DFT results

Formula & Symmetry & Case & experiment & Method & Remark & Result \\
\hline
w-BN & P63mc & - & BN (hexagonal, P63/mmc): highest zone-centre phonon 1370 cm⁻¹ (Lorentz oscillator parameters from literature infrared data) & PBE+D3(BJ) & without LO-TO splitting & highest optical phonon frequency at Γ 1121 cm⁻¹ \\
SnS$_{2}$ & No. 227 & -1% uniaxial strain along [110] & - & r2SCAN meta-GGA & - & volume per atom 23.5 Å³ per atom \\
WMoS4 & - & sheet, +1.5% biaxial strain in its plane & - & GLLB-SC & - & hole effective mass (harmonic mean over directions) 2.168 m_e \\
gray antimony (Sb) & - & - & - & WC & doubtful & density of states within about 0.2 eV of the Fermi energy 0.066 states/eV per atom \\